Calculations on ThCo$_{2}$Si$_{2}$ [I4/mmm] with GGA-PBEsol yield a V/N of 15.2 Å3/atom. With r²SCAN+D3(BJ), we obtain for Hf2S3Se [Cm] a unit cell dimension a of 13.54 Å, a b of 3.661 Å, a c-axis length of 6.334 Å, a mass per unit volume of 6.365 g/cm^3, a mean nearest-neighbour distance of 2.558 Å and a cell angle beta (conventional cell) of 117.9 °. Calculations on the (010) surface of Ga3PAsSb [Imm2] (4.1 Å film) with WC (remark: doubtful: it includes the strain energy of another functional's geometry) yield a surface formation energy of 0.57 J m-2. Calculations on the (110) face of TaNb [Pm-3m] (film thickness 9.3 Å) with WC yield an electronic density of states near the Fermi level (within about 0.2 eV) of 1.249 states/eV per atom. With HSE06@PBE, we obtain for a neutral vacant fluorine site (VF) (next to 2 Mg and 1 Zn) in MgZnF$_{4}$ [Cmmm] (in-plane biaxial strain of -2%, (001)-oriented ({001} in the tetragonal setting), supercell size 24 atoms) (remark: doubtful) a total spin moment per cell of 0.992 Bohr magnetons. With GGA-PBEsol, we obtain for RuCoAl$_{2}$ [I4/mmm] (remark: doubtful) an electronic density of states near the Fermi level (within about 0.4 eV) of 0.500 states/eV per atom. With GGA-PBE, we obtain for Sc$_{2}$GaBi$_{3}$ [P-6m2] a unit cell dimension a of 4.650 Å and a c-axis length of 9.201 Å. With GGA-PBEsol, we obtain for the (100) face of MgTe$_{3}$ [P-42$_{1}$m] (film thickness 15.5 Å) (remark: doubtful: the cells may differ in a second way, such as a distortion that only some of them made, so their differences needn't come from the stated change) a mean nearest-neighbour distance of 2.869 Å, a film thickness (nucleus to nucleus) of 14.40 Å and a separation of the closest pair of atoms of 2.836 Å. Calculations on the (11-20) face of C$_{3}$Si$_{5}$ [R3m] (film thickness 7.9 Å) with WC yield an electronic density of states near the Fermi level (within about 0.2 eV) of 0.293 states/eV per atom. Calculations on the (110) face of zinc-blende aluminum phosphide [F-43m] (film thickness 11.7 Å) with HSE06@PBE yield an E$_{vac}$ − E$_{VBM}$ of 6.19 eV. Calculations on the (110) face of MnRh [Pm-3m] (film thickness 16.9 Å) with PW91 (remark: doubtful: it includes the strain energy of another functional's geometry) yield a surface formation energy of 2.11 J m-2. Calculations on zinc-blende ZnSe [F-43m] with r²SCAN yield a V/N of 22.7 Å3/atom. As measured, it has a volume of 22.76 Å³/atom (diffraction). With GGA-PBE, we obtain for the (100) face of In$_{2}$AlN$_{3}$ [Cmc2$_{1}$] (film thickness 15.4 Å) a surface formation energy of 1.42 J m-2. With MACE-MPA-0 (machine-learned potential), we obtain for a lithium-for-zinc substitution (LiZn) (site 2 of 3) in CdZn$_{3}$O$_{4}$ [P3m1] (1 in every 12 substituted) a substitutional energy of -0.32 eV. Calculations on the (001) surface of SrZrO3 [Pnma] (5.8 Å film) with HSE06@PBE yield a theoretical direct band gap of 4.856 eV. With PBEsol+D3(BJ), we obtain for a two-dimensional crystal of Sb$_{2}$Se$_{2}$S (remark: doubtful) an E$_{vac}$ − E$_{VBM}$ of 5.46 eV. Calculations on a neutral Ru-on-Ta antisite in TaRuCo2 [P4/mmm] (32-atom cell) with MS2 yield an electronic density of states near the Fermi level (within about 0.4 eV) of 0.808 states/eV per atom. With GGA-PBE, we obtain for a neutral vacant arsenic site (VAs) (site 1 of 5) in Ga$_{4}$Al$_{2}$As$_{5}$Sb [P3m1] (36-site supercell) a mean outward displacement of first-shell atoms from the defect site of -0.275 Å and a largest displacement magnitude among host-lattice atoms of 0.365 Å. With GGA-PBEsol, we obtain for the (10-10) face of HfZr$_{2}$CN$_{2}$ [P-3m1] (film thickness 5.6 Å) an E$_{vac}$ − E$_{F}$ of 3.60 eV. With GGA-PBEsol, we obtain for the (110) face of TiNbSi$_{4}$ [F222] (film thickness 4.1 Å) a mean nearest-neighbour distance of 2.487 Å, a film thickness (nucleus to nucleus) of 2.271 Å and a separation of the closest pair of atoms of 2.453 Å. With GGA-PBEsol, we obtain for the (10-11) face of trigonal tellurium (film thickness 11.6 Å) a film thickness (nucleus to nucleus) of 12.12 Å. Calculations on the (110) face of niobium phosphide [I4$_{1}$md] (film thickness 4.7 Å) with GGA-PBEsol yield an E$_{vac}$ − E$_{F}$ of 4.70 eV. With rev-vdW-DF2, we obtain for Bi substituting for Cd in PbCdSSe [P3m1] (1 in 9) (remark: doubtful) a total spin moment per cell of 0.415 Bohr magnetons and a maximum spin magnetic moment on a single atom of 0.036 Bohr magnetons. Calculations on Lu$_{2}$TaNbO$_{8}$ [I-4m2] with GGA-PBE yield a formation energy from the elements of -3.11 eV atom⁻¹. With PBE+D3(BJ), we obtain for a two-dimensional crystal of indium monosulfide [P6$_{3}$/mmc] (4 ML) a CBM depth below vacuum of 4.83 eV. Calculations on a neutral Ag vacancy in AgAlSeTe [I212121] (32-atom cell, from the pure elements) with GGA-PBEsol yield a formation enthalpy of 0.70 eV. With revPBE, we obtain for the (110) face of zinc-blende cadmium telluride (film thickness 4.7 Å) a CBM depth below vacuum of 3.34 eV. In experiments on CdTe (F-43m), the electron affinity is 4.28 eV. Calculations on a neutral Si-on-Ge antisite (next to 2 Ge and 2 Si) in Ge5Si [Imm2] (under -0.75% of biaxial strain in the (001) plane, 54-atom cell, Ge-rich) with PET-MAD-S 1.6 (machine-learned potential) yield a formation enthalpy of -0.03 eV. Calculations on the (001) surface of Sc2AlN3 [I4/mmm] (13.1 Å film) with GGA-PBE yield a theoretical band gap E$_{g}$ of 0.18 eV. With PET-OMAD-S (machine-learned potential), we obtain for the (010) surface of In2GaP3 [Imm2] (6.1 Å film) a surface formation energy of 0.79 J m-2. Calculations on the (001) face of palladium [Fm-3m] (film thickness 5.8 Å) with GGA-PBEsol yield an E$_{vac}$ − E$_{F}$ of 5.25 eV. In experiments on Pd (Fm-3m), the work function is 5.12 eV (given as chemical potential of solid metal). Calculations on monoclinic gallium oxide with vdW-DF2 yield a theoretical direct band gap of 2.233 eV. When it is measured, the smallest direct gap is 4.9 eV (β, ARPES).